Calculated properties

| Formula | Space group | Method | Result | experiment |
|---|---|---|---|---|
| trigonal Y$_{10}$TiB$_{16}$O$_{3}$ | P$\bar{3}$m1 | r2SCAN, harmonic | minimum optical phonon frequency at q = 0 (r2SCAN, imaginary given as negative) 45 1/cm; highest Γ-point phonon frequency without LO-TO splitting (r2SCAN) 702 1/cm; lowest r2SCAN phonon frequency at zone-boundary points q = G/2 (negative if imaginary) 23 1/cm; softest unstable phonon frequency calculated with the r2SCAN functional (negative, or 0 if there is none) 0 1/cm; highest lattice vibrational frequency from the r2SCAN meta-GGA 702 1/cm; phonon DOS centroid (r2SCAN) 387 1/cm | - |
| hexagonal boron phosphide (BP) | P6$_{3}$mc | r2SCAN, harmonic | minimum optical phonon frequency at q = 0 (r2SCAN, imaginary given as negative) 87 1/cm; highest Γ-point phonon frequency without LO-TO splitting (r2SCAN) 822 1/cm; lowest r2SCAN phonon frequency at zone-boundary points q = G/2 (negative if imaginary) 46 1/cm; softest unstable phonon frequency calculated with the r2SCAN functional (negative, or 0 if there is none) 0 1/cm; highest lattice vibrational frequency from the r2SCAN meta-GGA 822 1/cm; phonon DOS centroid (r2SCAN) 551 1/cm | BP (zinc blende, F-43m): highest zone-centre phonon 794 cm⁻¹ (300 K, Raman scattering) |
| cubic beryllium aluminate (BeAl$_{2}$O$_{4}$) | Fd$\bar{3}$m | r2SCAN, harmonic | minimum optical phonon frequency at q = 0 (r2SCAN, imaginary given as negative) 255 1/cm; highest Γ-point phonon frequency without LO-TO splitting (r2SCAN) 756 1/cm; lowest r2SCAN phonon frequency at zone-boundary points q = G/2 (negative if imaginary) 190 1/cm; softest unstable phonon frequency calculated with the r2SCAN functional (negative, or 0 if there is none) 0 1/cm; highest lattice vibrational frequency from the r2SCAN meta-GGA 930 1/cm; phonon DOS centroid (r2SCAN) 525 1/cm | - |
| BaO | F-43m | r2SCAN, harmonic | minimum optical phonon frequency at q = 0 (r2SCAN, imaginary given as negative) 263 1/cm; highest Γ-point phonon frequency without LO-TO splitting (r2SCAN) 263 1/cm; lowest r2SCAN phonon frequency at zone-boundary points q = G/2 (negative if imaginary) 41 1/cm; softest unstable phonon frequency calculated with the r2SCAN functional (negative, or 0 if there is none) 0 1/cm; highest lattice vibrational frequency from the r2SCAN meta-GGA 425 1/cm; phonon DOS centroid (r2SCAN) 189 1/cm | BaO (Fm-3m): highest zone-centre phonon 146 cm⁻¹ (infrared TO mode) |
| hexagonal molybdenum dinitride (MoN$_{2}$) | P$\bar{6}$m2 | r2SCAN, harmonic | minimum optical phonon frequency at q = 0 (r2SCAN, imaginary given as negative) 573 1/cm; highest Γ-point phonon frequency without LO-TO splitting (r2SCAN) 1084 1/cm; lowest r2SCAN phonon frequency at zone-boundary points q = G/2 (negative if imaginary) 158 1/cm; softest unstable phonon frequency calculated with the r2SCAN functional (negative, or 0 if there is none) 0 1/cm; highest lattice vibrational frequency from the r2SCAN meta-GGA 1084 1/cm; phonon DOS centroid (r2SCAN) 543 1/cm | - |
| SiB2CS2 | R3m | r2SCAN+rVV10, harmonic | minimum optical phonon frequency at q = 0 (r2SCAN, imaginary given as negative) 30 1/cm; highest Γ-point phonon frequency without LO-TO splitting (r2SCAN) 1079 1/cm; lowest r2SCAN phonon frequency at zone-boundary points q = G/2 (negative if imaginary) 18 1/cm; softest unstable phonon frequency calculated with the r2SCAN functional (negative, or 0 if there is none) 0 1/cm; highest lattice vibrational frequency from the r2SCAN meta-GGA 1094 1/cm; phonon DOS centroid (r2SCAN) 533 1/cm | - |
| B1 aluminum nitride | - | r2SCAN, harmonic | minimum optical phonon frequency at q = 0 (r2SCAN, imaginary given as negative) 466 1/cm; highest Γ-point phonon frequency without LO-TO splitting (r2SCAN) 466 1/cm; lowest r2SCAN phonon frequency at zone-boundary points q = G/2 (negative if imaginary) 306 1/cm; softest unstable phonon frequency calculated with the r2SCAN functional (negative, or 0 if there is none) 0 1/cm; highest lattice vibrational frequency from the r2SCAN meta-GGA 905 1/cm; phonon DOS centroid (r2SCAN) 500 1/cm | AlN (F-43m): highest zone-centre phonon 646 cm⁻¹ (film, infrared spectroscopic ellipsometry) |
| orthorhombic TaOsB | Pmma | r2SCAN, harmonic | minimum optical phonon frequency at q = 0 (r2SCAN, imaginary given as negative) 88 1/cm; highest Γ-point phonon frequency without LO-TO splitting (r2SCAN) 588 1/cm; lowest r2SCAN phonon frequency at zone-boundary points q = G/2 (negative if imaginary) -84 1/cm; softest unstable phonon frequency calculated with the r2SCAN functional (negative, or 0 if there is none) -84 1/cm; highest lattice vibrational frequency from the r2SCAN meta-GGA 675 1/cm | - |